DFT results

NaCl-type NaBr, ε$_{biax}$ = -1.2% in the (001) plane by DFT-PBEsol (remark: without LO-TO splitting) -> highest zone-center phonon frequency 150 cm⁻¹ [experimental value: NaBr (Fm-3m): highest zone-centre phonon = 135 cm⁻¹ (film, far-infrared transmission)]